r²SCAN gives the (110) surface of Zr4NbPd3 (P4/mmm) (4.8 Å thick) a work function φ of 3.83 eV.
r²SCAN gives neutral Ti on the Al site in Ti2PtAl3 (P6_3/mmc) (36-atom host supercell, chemical potentials taken from the elemental phases) (remark: doubtful) an energy of formation of 0.82 eV.
r²SCAN predicts that NaLiPb2S3 (Cm) has an average volume per atom of 26.1 Å³/atom.
BEEF-vdW gives PtAuMg2 (R-3m) a computed band gap of 0.00 eV.
BLYP gives the (100) surface of K3OBr (P4/mbm) (18.2 Å film) a computed direct band gap of 0.623 eV.
r2SCAN+rVV10 gives zircon-type HfSiO4 a computed largest gap near EF of 6.019 eV and a computed energy gap between occupied and unoccupied states of 6.019 eV. Experimentally, HfSiO4 (amorphous) has a band gap of 6.0 eV.
GGA-PBEsol predicts that a neutral vacant Al site in CaPtZnAl2 (I4mm) (25-atom host supercell, chemical potentials taken from the elemental phases) has an energy of formation of 1.91 eV.
LDA gives Co3NiSe8 (C2/m) a density of states within about 0.4 eV of the Fermi energy of 0.690 states/eV per atom.
optPBE-vdW gives Zn substituting for In (6-fold site) in Ba2In2O5 (Ima2) (1 in 8) (remark: doubtful: the moment doesn't fit the electron count, so bands are partly filled on this k-mesh) a computed largest gap near EF of 0.888 eV and a computed energy gap between occupied and unoccupied states of 0.000 eV. Experimentally, Ba2In2O5 (Ima2) has an optical gap of 2.94 eV (at an unstated temperature, by diffuse reflectance spectroscopy, on a polycrystal).
GGA-PBEsol predicts that Cl substituting for Br (2-fold site) in TlPbBr3 (Cmcm) (1 in 18) has a computed largest gap near EF of 2.291 eV and a computed energy gap between occupied and unoccupied states of 2.291 eV.
MACE-MPA-0 (machine-learned potential) predicts that the (010) surface of V5Ge (Cmmm) (12.2 Å thick) has a surface energy per unit area of 2.84 J m⁻².
HISS predicts that V substituting for Ti (next to 8 Al, 1 Ta and 3 Ti) in Ti5TaAl6 (Cmmm) (1 in 15) has a density of states within about 0.4 eV of the Fermi energy of 0.433 states/eV per atom.
TASK gives Ca4GeS5 (I4) (remark: doubtful) an electron effective mass m* of 0.47 m_0.
r²SCAN predicts that PtCoCu2 (I-4m2) has a net magnetization of 0.56 μ_B/atom.
r²SCAN gives Ta at the Al position in ScAlO3 perovskite (1/8 substitution) (remark: doubtful: differences from other cells or methods may come from unequal k-meshes, smearings or other settings) a largest on-site spin moment of 0.649 μ_B.
r²SCAN gives Mo at the vanadium position in D022 VPd3 (1/8 substitution) a cell parameter a of 3.853 Å, a length of lattice vector c of 7.827 Å, an average of the 12 shortest interatomic distances from the doping site of 2.736 Å and a volumetric strain based on volume per atom of 0.622 %.
OFR2 predicts that In at the Zn position (site 1 of 3) in YbZn11 (I4_1/amd) (1/22 substitution) (remark: doubtful: it includes the strain energy of another functional's geometry) has a ΔE_sub of 0.27 eV.
r²SCAN gives Cd at the Co position in Mn2FeCoN4 (I-4) (1/4 substitution) a ΔE_sub of 2.02 eV.
GGA-PBEsol predicts that the (100) surface of PbFCl-type TbOCl (3.9 Å thick) has a surface energy per unit area of 0.40 J m⁻².
r2SCAN+rVV10 gives a neutral vacant W site (next to 1 S and 5 Se) in TaW3S3Se5 (Pm) (24 atoms/cell) a density of states within about 0.4 eV of the Fermi energy of 0.369 states/eV per atom.
r²SCAN predicts that ordered In0.5Al0.5Se (P-1) has a hole effective mass (harmonic mean over directions) of 0.380 m_0.
HISS gives the (11-20) surface of Au5In2Sb2 (P-3m1) (4.1 Å thick) (remark: doubtful: it includes the strain energy of another functional's geometry) a surface energy per unit area of 0.47 J m⁻².
r2SCAN+D3(BJ)-ATM gives Sc2Pd2Sn (R-3m) a density of states within about 0.4 eV of the Fermi energy of 0.299 states/eV per atom.
MN12-SX predicts that Al at the Ni position in LaNiSb2 (P4/nmm) (doped with 12.5% aluminum) has a density of states within about 0.4 eV of the Fermi energy of 0.354 states/eV per atom.
r2SCAN0 gives a neutral interstitial He atom in La2MoO6 (P2_1/c) (36 atoms/cell) a computed largest gap near EF of 4.943 eV and a computed energy gap between occupied and unoccupied states of 4.943 eV. Experiment gives undoped La2MoO6 (I-42m) a band gap of 3.65 eV (powder, absorption edge from reflection spectrum).
GGA-PBEsol gives ordered Sn0.2Ge0.8S0.2Te0.8 (Cm) an average volume per atom of 25.6 Å³/atom.
optB88-vdW gives the (100) surface of TiCo (Pnma) (13.0 Å film) a work function φ of 3.06 eV.
GGA-PBEsol predicts that the neutral Sc self-interstitial in ScHf2Ga9 (P4/mmm) (48-atom host supercell, chemical potentials taken from the elemental phases) has an energy of formation of 1.28 eV.
r²SCAN gives Zn substituting for Pd in NbPd2 (Immm) (1 in 18) a cell parameter a of 2.821 Å, a lattice parameter b of 3.942 Å, a length of lattice vector c of 8.394 Å, an average of the 12 shortest interatomic distances from the doping site of 2.796 Å and a volumetric strain based on volume per atom of -0.135 %.
vdW-DF3-opt1 gives Au at the Pt position (site 2 of 3) in Ca2MgPt4Ge3 (C222) (1/12 substitution) (remark: doubtful: it includes the strain energy of another functional's geometry) a ΔE_sub of 0.93 eV.
GGA-PBEsol gives Sr at the Nb position in monoclinic YNbO4 (1/4 substitution) a ΔE_sub of 7.70 eV.
HSE gives neutral Ni on the Ir site (next to 12 Ir) in Ir3Ni (P4/mmm) (32-atom supercell, Ir-rich conditions) (remark: doubtful: it includes the strain energy of another functional's geometry) an energy of formation of 0.47 eV.